Sc2CS (P-4m2) / r²SCAN / volume per atom 19.8 Å³/atom
WRu6Al5 (Cmmm) / r2SCAN+SOC / density of states within about 0.4 eV of the Fermi energy 0.496 states/eV per atom
Mg2Sc2O5 (P63/mmc), -4.5% uniaxial strain along [1-100] / HSE06+BSE / refractive index at 589 nm including excitonic effects 1.976
CaGe2Te3 (Immm) / GGA-PBEsol / volume per atom 27.8 Å³/atom
ScAg2Zn (Fm-3m) / DFT-LDA / volume per atom 16.3 Å³/atom
H4CrO2Cl2 (C2/m), uud state / OFR2 / total magnetic moment per atom 0.15 μ_B/atom
FrK2NbO4 (I-42m), under +3% shear between [110] and [001] / HSE / electron effective mass 0.51 mₑ
InAlS3 (P63/mmc), -1% biaxial strain in the (10-10) plane / GGA-PBEsol / volume per atom 20.2 Å³/atom
C13H6Cl2N3O2 (P21/c), -4.5% biaxial strain in the (001) plane, other dimensions held / r2SCAN+D3(BJ) / calculated smallest direct gap 0.854 eV
Cd2GePbP4 (I-4) / GGA-PBEsol / calculated band-gap energy 0.16 eV
HfNbCS (P-6m2) / GGA-PBEsol / density of states within about 0.4 eV of the Fermi energy 0.342 states/eV per atom
Pt2Al3 (P-3m1), [0001] axis strained uniaxially by +1.2% / SCAN / density of states within about 0.2 eV of the Fermi energy 0.164 states/eV per atom
C4H12F4O2Te2Ge2 (P-1), at 4.5 GPa / rVV10 (remark: doubtful) / directional harmonic mean hole mass ⟨1/mh*⟩⁻¹ 1.890 mₑ
TlAg2BiCl6 (R-3) / WC / calculated smallest direct gap 2.887 eV
Ga4NPSb2 (R3m) / GGA-PBEsol / density of states within about 0.2 eV of the Fermi energy 0.160 states/eV per atom
Cu2Ga2S5 (P63/mmc) / PET-OMat-S (machine-learned potential) (remark: doubtful: it includes the strain energy of another functional's geometry) / E_f -0.38 eV atom⁻¹
cotunnite HfO2 / PBE0-1/3 / calculated smallest direct gap 6.442 eV; vs expt.: HfO2 (monoclinic, P21/c): smallest direct gap = 5.61 eV (powder, 300 K, diffuse reflectance)
rhombohedral BiFeO3 (R3c), under +1.8% shear between [0001] and [11-20] / r2SCAN+rVV10 / total magnetic moment per atom 0.00 μ_B/atom; vs expt.: BiFeO3 (perovskite): saturation moment per atom = 0.01 μB (in a saturating field, 5 K, weak ferromagnetism of canted antiferromagnet, epitaxial film, SQUID magnetometry)
MgPbS2 (Pmc21) / HSE / calculated band-gap energy 2.72 eV
Sc4Po3Te (Pm-3m) / optB88-vdW (remark: without LO-TO splitting) / highest-frequency Γ mode without LO–TO splitting 181 1/cm
C10H10Fe (P2_1/c), under 4 GPa / HSE06+D3(BJ) / calculated band-gap energy 4.97 eV
HfZrTaNbSn2 (C2) / r²SCAN / unit-cell parameter a 5.731 Å / unit-cell parameter b 15.35 Å / unit-cell parameter c 4.037 Å / ρ 10.28 g/cm3 / average distance from each atom to its closest neighbor 2.893 Å
VHfS4 (I-4), AFM, alternating (101) planes / MS-B86bl / total magnetic moment per atom 0.00 μ_B/atom
TiNbCo5Al (Pmm2) / MS1 (remark: doubtful: the cells may be in different spin or electronic states, so their differences needn't come from the stated change) / density of states within about 0.2 eV of the Fermi energy 0.671 states/eV per atom